Simulation summary

Within HSE06+D3, C6H4Br2S (P2_1/c, monoclinic) is found to have an a of 9.714 angstrom, a b-axis lattice constant of 7.396 angstrom, a unit-cell parameter c of 11.57 angstrom, a ρ of 2.279 g cm⁻³, an average nearest-neighbor distance of 1.294 angstrom and a lattice parameter β (conventional cell) of 110.1 degrees. In the lab, it shows a = 9.684, b = 7.238, c = 11.484 Å (single crystal, 173 K, single-crystal X-ray diffraction, on the paper's own axes).
Within LDA (VWN), PtLi7 (Fm-3m, cubic) (under biaxial strain of +1% in the (001) plane) (remark: doubtful: the k-mesh, or the interpolation on it, may be too coarse) is found to have an electronic density of states near the Fermi level (within about 0.2 eV) of 0.361 states/eV per atom.
Ti4CrN4 (I4/m, tetragonal) (+3.6% (001) biaxial strain, out-of-plane dimension fixed) was studied in CHGNet 0.3.0 (machine-learned potential), where its energy difference ΔE with respect to the unstrained lattice equals 26.64 meV per atom and its mean biaxial stress (tension positive) equals 10.58 GPa.
MnSnS3 (P21/m) (spins alternating (010) planes) was studied in r2SCAN+rVV10, where its total magnetic moment per atom equals 0.00 μB per atom.
V4CoSe8 (C2/m, monoclinic) was studied in DFT-PBEsol, where its electronic density of states near the Fermi level (within about 0.4 eV) equals 0.757 states/eV per atom, its near-EF spin polarization equals 6.61 % and its largest single-site spin moment (m_max) equals 0.405 μB.
MnRu5Si4 (P4/mmm, tetragonal) was studied in r2SCAN+rVV10 (remark: not the ground state), where its electronic density of states near the Fermi level (within about 0.2 eV) equals 0.335 states/eV per atom and its largest single-site spin moment (m_max) equals 3.717 μB.
Within PET-OMat-S+D3(BJ) (machine-learned potential), Cs4Au2PBi (Amm2) is found to have a bulk modulus B0 of 18 GPa.
Within DFT-PBEsol, Mn3Al2B2 (Cmmm) (spins ferromagnetic) is found to have a formation energy per atom of -0.45 eV/atom.